crystal & space group & case & method & remark & result & expt. \\
\hline
Tl2VF5 & No. 63 & - & PBE+U & - & V/N 20.8 Å^3/atom & - \\
alpha-LaC2 & - & - & DFT-PBE & doubtful: it includes the strain energy of another functional's geometry & E_f -0.24 eV per atom & formation enthalpy = -17 kcal/mol (298 K) \\
IrCo3GeSi3 & No. 146 & at 4.5 gigapascals & DFT-PBEsol & - & V/N 11.4 Å^3/atom & - \\
PtPd2CoSi4 & Pm & - & DFT-PBEsol & - & unit cell dimension a 5.442 angstrom; cell length b 3.423 angstrom; cell length c 5.930 angstrom; D_calc 8.706 g/cc; average distance from each atom to its closest neighbor 2.353 angstrom; cell angle beta (conventional cell) 90.47 deg & - \\
In3GaS4 & - & 2D slab, strained -1% along both in-plane axes & PBE+D3 & doubtful & ionisation energy 6.41 eV & - \\
rock-salt NbC & Fm-3m & - & DFT-PBEsol & - & bulk modulus K 321 GPa & bulk modulus = 300 GPa (ultrasonic) \\
HfS2 & No. 164 & cell parameters taken from HfSe2 & PBE+D3(BJ) & - & C33 9.17 GPa; C44 5.24 GPa & - \\
TaSi4CGe4 & No. 160 & - & PET-MAD-S 1.6 (machine-learned potential) & - & bulk modulus K 84 GPa & - \\
MgPbBi2 & No. 123 & +2.4% isotropic strain within the (001) plane & PW91 & doubtful & mean Fermi speed 8.655 10⁵ m/s & - \\
Sr2CaTi3O9 & No. 65 & -2% strain applied along the [010] axis & rigid-ion Morse (force field) & - & strain energy per atom 4.019 meV atom⁻¹; uniaxial stress σ (positive in tension) -5.486 GPa & - \\
zinc-blende HfN & - & - & RPBE & - & density of electronic states g(E) within roughly 0.2 eV on either side of the Fermi level 0.319 states/eV per atom; mean Fermi speed 7.446 10⁵ m/s & - \\
wurtzite BN & - & +2% strain applied along the [0001] axis & DFT-PBEsol & - & mean lateral strain ε_lat -0.105 % & - \\
cubic SrRuO3 & No. 221 & - & BLYP & doubtful & V/N 13.0 Å^3/atom & SrRuO3 (Pnma): volume = 12.08 Å³/atom (diffraction) \\
Mg2CdZn5O8 & No. 160 & +1.5% isotropic strain within the (0001) plane & DFT-PBEsol & - & computed Eg 0.32 eV & - \\
EuCuP & No. 194 & - & DFT-PBEsol & - & computed Eg 0.00 eV & - \\
Ba3SnTi2O9 & No. 123 & -0.5% isotropic strain within the (100) plane & r2SCAN+D3(BJ)-ATM & - & strain energy per atom 0.714 meV atom⁻¹; direction-averaged in-plane stress σip (positive for tension) -1.775 GPa & - \\
CsCaBr2I & Pmma & - & PBEsol+D3(BJ) & - & E_f -2.18 eV per atom & - \\
MnCu5 & No. 10 & +0.75% strain applied along the [001] axis & MACE-MPA-0 (machine-learned potential) & - & V/N 12.5 Å^3/atom & - \\
ScInN2 & No. 156 & - & DFT-PBEsol & - & me* 0.54 m0 & - \\
CaCdZn2O4 & No. 38 & -1.5% isotropic strain within the (010) plane & PBEsol+SOC & - & me* 0.21 m0 & - \\
rhombohedral BiAlO3 & No. 161 & -1% isotropic strain within the (0001) plane & CHGNet 0.3.0+D3(BJ) (machine-learned potential) & - & strain energy per atom 1.697 meV atom⁻¹; direction-averaged in-plane stress σip (positive for tension) -2.033 GPa & - \\
CsCr3TaO9 & No. 31 & - & DFT-r2SCAN & - & net magnetic moment μ 0.43 μ_B/atom & - \\
Zr2TiVSi4 & No. 47 & at 5 gigapascals & WC & - & density of electronic states g(E) within roughly 0.2 eV on either side of the Fermi level 0.525 states/eV per atom & - \\
MgZnSiGeO6 & No. 146 & - & DFT-HSE06 & - & computed Eg 5.26 eV & - \\
CaSO4 & No. 216 & - & DFT-PBE & - & me* 0.70 m0 & - \\
AlYO3 & No. 156 & - & MACE-MPA-0 (machine-learned potential) & doubtful: it relaxed to a cell whose proportions differ from the given one's by over 8% & V/N 13.1 Å^3/atom & AlYO3 (P63/mmc): volume = 12.34 Å³/atom (diffraction) \\
HfTi2VO8 & Pmmm & - & DFT-PBEsol & - & maximum local spin moment 0.989 μ_B & - \\
EuAl4 & No. 139 & - & DFT-PBEsol & without LO-TO splitting & ω_max(Γ) 402 cm⁻¹ & - \\
211 MAX phase Zr2CAl & - & - & DFT-PBEsol & - & density of electronic states g(E) within roughly 0.2 eV on either side of the Fermi level 0.342 states/eV per atom & - \\
Ge2Ga2Te5 & No. 164 & - & DFT-r2SCAN & doubtful: it includes the strain energy of another functional's geometry & E_f -0.10 eV per atom & - \\
Rb2AuInI6 & Fm-3m & - & WC & - & V/N 39.9 Å^3/atom & - \\
BaAg2O2 & I41/amd & - & PET-OMat-S (machine-learned potential) & - & V/N 19.3 Å^3/atom & - \\